[r2SCAN+D3] rock-salt PbSe in Fm-3m: highest Γ phonon frequency (with NAC) = 147 cm^-1, ωLO(q → 0) = 147 cm^-1 [expt.: zone-centre LO phonon = 133 cm⁻¹ (NaCl type, 300 K)]
[AM05] hexagonal Laves phase TaFe2: mean atomic volume = 12.3 Å³/atom
[PBEsol] MnI2 in P-3m1: mean atomic volume = 32.6 Å³/atom
[MS2] pyrite-type NiSe2 in Pa-3: P-wave velocity = 4.82 km/s, shear wave velocity = 2.95 km/s, Debye temperature TD = 370 K [expt.: Debye temperature = 297 K (calorimetric)]
[B3LYP] δ-CsPbI3 in Pnma: calculated direct band gap = 3.68 eV
[rVV10] shandite Co3Sn2S2: mean atomic volume = 16.2 Å³/atom [expt.: volume = 15.54 Å³/atom (diffraction)]
[r2SCAN+rVV10] cubic FeAl2O4 in Fd-3m: E_f = -2.77 eV atom⁻¹ [expt.: formation enthalpy = -1995.3 kJ/mol (298 K)]
[r2SCAN0] antifluorite Rb2O: E_f = -1.00 eV atom⁻¹ [expt.: formation enthalpy = -339 kJ/mol (298 K)]